Q: What does r2SCAN give for Ba2TiO4 in P21/c?
A: The mean linear thermal expansion at 300 K is 11.4 ppm/K, the fully quasi harmonic thermal expansion at 300 K is 12.5 ppm/K, the mean Gruneisen parameter at 300 K is 1.22, the thermal pressure at 300 K is 2.3 MPa/K, the zero point swelling is 0.55 % of volume and the volume at 300 K is 18.00 Å³/atom.
Experiment gives it a volume of 17.61 Å³/atom (diffraction).

Task: estimate the r2SCAN result for karrooite (Ti₂MgO₅).
Answer: mean linear thermal expansion at 300 K 7.0 ppm/K, mean linear thermal expansion from 300 to 1000 K 8.7 ppm/K, fully quasi harmonic thermal expansion at 300 K 7.2 ppm/K, mean Gruneisen parameter at 300 K 1.35, thermal pressure at 300 K 3.6 MPa/K and zero point swelling 0.82 % of volume
In experiments on it, the linear thermal expansion coefficient is 10.2 10⁻⁶/K (pseudobrookite, 298 to 873 K, in situ neutron powder diffraction).

Q: What does r2SCAN give for Ni₂La₃B₂N₃ in I4/mmm, no. 139?
A: The mean linear thermal expansion at 300 K is 10.2 ppm/K, the fully quasi harmonic thermal expansion at 300 K is 10.8 ppm/K, the electrons part of thermal expansion is 0.1 ppm/K, the mean Gruneisen parameter at 300 K is 1.84, the thermal pressure at 300 K is 4.5 MPa/K and the zero point swelling is 0.64 % of volume.

Task: estimate the r2SCAN result for Al₁₈Ti₂Mg₃ in Fd-3m, no. 227.
Answer: mean linear thermal expansion at 300 K 14.8 ppm/K, mean linear thermal expansion from 300 to 1000 K 16.0 ppm/K, fully quasi harmonic thermal expansion at 300 K 15.9 ppm/K, electrons part of thermal expansion 0.1 ppm/K, mean Gruneisen parameter at 300 K 1.72 and thermal pressure at 300 K 3.7 MPa/K

Task: estimate the r2SCAN+rVV10 result for Hf₃Te₂ in I4/mmm, no. 139.
Answer: mean linear thermal expansion at 300 K 10.1 ppm/K, mean linear thermal expansion from 300 to 1000 K 10.4 ppm/K, fully quasi harmonic thermal expansion at 300 K 10.9 ppm/K, mean Gruneisen parameter at 300 K 0.79, thermal pressure at 300 K 1.3 MPa/K and zero point swelling 0.25 % of volume

Task: estimate the r2SCAN result for fluorite-type BaF₂.
Answer: mean linear thermal expansion at 300 K 18.0 ppm/K, mean linear thermal expansion from 300 to 1000 K 18.9 ppm/K, fully quasi harmonic thermal expansion at 300 K 19.9 ppm/K, mean Gruneisen parameter at 300 K 1.65, thermal pressure at 300 K 3.2 MPa/K and zero point swelling 0.78 % of volume
Experiment gives it a Grüneisen parameter of 1.8 (298 K).

Task: estimate the r2SCAN result for Heusler VFe₂Si.
Answer: mean linear thermal expansion at 300 K 8.5 ppm/K, mean linear thermal expansion from 300 to 1000 K 9.4 ppm/K, fully quasi harmonic thermal expansion at 300 K 8.9 ppm/K, mean Gruneisen parameter at 300 K 1.56, thermal pressure at 300 K 5.1 MPa/K and zero point swelling 0.57 % of volume

Task: estimate the r2SCAN result for HgZn3O4 in Pmn21.
Answer: mean linear thermal expansion at 300 K 3.5 ppm/K, mean linear thermal expansion from 300 to 1000 K 4.9 ppm/K, fully quasi harmonic thermal expansion at 300 K 3.6 ppm/K, mean Gruneisen parameter at 300 K 0.53, thermal pressure at 300 K 1.4 MPa/K and zero point swelling 0.66 % of volume

Task: estimate the r2SCAN result for Mn₅SiB₂ in I4/mcm, no. 140.
Answer: mean linear thermal expansion at 300 K 10.9 ppm/K, mean linear thermal expansion from 300 to 1000 K 12.6 ppm/K, fully quasi harmonic thermal expansion at 300 K 11.6 ppm/K, electrons part of thermal expansion 0.1 ppm/K, mean Gruneisen parameter at 300 K 1.47 and thermal pressure at 300 K 4.8 MPa/K

Task: estimate the r2SCAN result for Ti5Ge3 in P63/mcm.
Answer: mean linear thermal expansion at 300 K 8.6 ppm/K, mean linear thermal expansion from 300 to 1000 K 9.4 ppm/K, fully quasi harmonic thermal expansion at 300 K 9.0 ppm/K, electrons part of thermal expansion 0.1 ppm/K, mean Gruneisen parameter at 300 K 1.48 and thermal pressure at 300 K 3.5 MPa/K

Task: estimate the r2SCAN result for SnCu₄P₁₀ in R3m, no. 160.
Answer: mean linear thermal expansion at 300 K 9.6 ppm/K, mean linear thermal expansion from 300 to 1000 K 10.6 ppm/K, fully quasi harmonic thermal expansion at 300 K 10.0 ppm/K, mean Gruneisen parameter at 300 K 0.96, thermal pressure at 300 K 1.9 MPa/K and zero point swelling 0.60 % of volume

Q: What does r2SCAN give for CuCaP in P6₃/mmc, no. 194?
A: The mean linear thermal expansion at 300 K is 13.3 ppm/K, the mean linear thermal expansion from 300 to 1000 K is 14.1 ppm/K, the fully quasi harmonic thermal expansion at 300 K is 14.1 ppm/K, the mean Gruneisen parameter at 300 K is 1.44, the thermal pressure at 300 K is 3.0 MPa/K and the zero point swelling is 0.62 % of volume.